Calculated properties

- Rb2Pd3S4 in P6222: HSEsol formation energy -0.9 eV per atom
- rhombohedral HoOF: r2SCAN+rVV10 (remark: 4f moments left out) magnetic moment 0.0 Bohr magnetons per atom
- zinc-blende MgSe: r2SCAN+rVV10 theoretical density 3.30 g/cc, E_compound − E_competing phases 19 meV/atom, E_coh per atom 3.71 eV per atom [experiment: MgSe (halite type, Fm-3m): density = 4.27 g/cm³; MgSe (phase not stated): cohesive energy = 662 kJ/mol (heats of formation)]
- beta-SnS in #63: r2SCAN+rVV10 formation energy -0.5 eV per atom [experiment: SnS (Pnma): formation enthalpy = -24 kcal/mol (298 K)]
- orthorhombic Na2MgF4 in #65: r2SCAN meta-GGA calculated bandgap 7.5 eV
- rhombohedral Li4EuTe3 in #166: DFT (PBE) magnetic moment 0.9 Bohr magnetons per atom
- hexagonal NaSnP in #186: HSE06 hybrid DFT calculated smallest valence-to-conduction band separation at the same k-point 1.50 eV
- orthorhombic KAuO in #74: HSE06 hybrid DFT calculated smallest valence-to-conduction band separation at the same k-point 2.85 eV, theoretical density 4.54 g/cc, E_compound − E_competing phases 37 meV/atom
- hexagonal Ba2ZnWO6 in #186: r2SCAN meta-GGA formation energy -2.7 eV per atom
- monoclinic LiFe3OsO8 in #8: r2SCAN meta-GGA calculated smallest valence-to-conduction band separation at the same k-point 0.22 eV
- Tl3CoO6 in Cmc21: r2SCAN+U theoretical density 9.43 g/cc, E_compound − E_competing phases 98 meV/atom, N(E_F) 0.02 per eV per atom
- Lu3Ta2O9(OH) in Pc: r2SCANh calculated smallest valence-to-conduction band separation at the same k-point 5.12 eV, theoretical density 9.41 g/cc, E_compound − E_competing phases 21 meV/atom
- trigonal RaBa3Ta2O9 in #164: HSE06 hybrid DFT formation energy -3.0 eV per atom
- hexagonal VO in #194: PBE+U volume per atom 10 Å^3/atom [experiment: VO (Fm-3m): volume = 8.57 Å³/atom (diffraction)]
- WIF2 in Cmcm: r2SCAN+U+rVV10 theoretical density 5.76 g/cc, E_compound − E_competing phases 153 meV/atom
- tetragonal Ta4Os4Rh in #139: DFT (PBE) volume per atom 16 Å^3/atom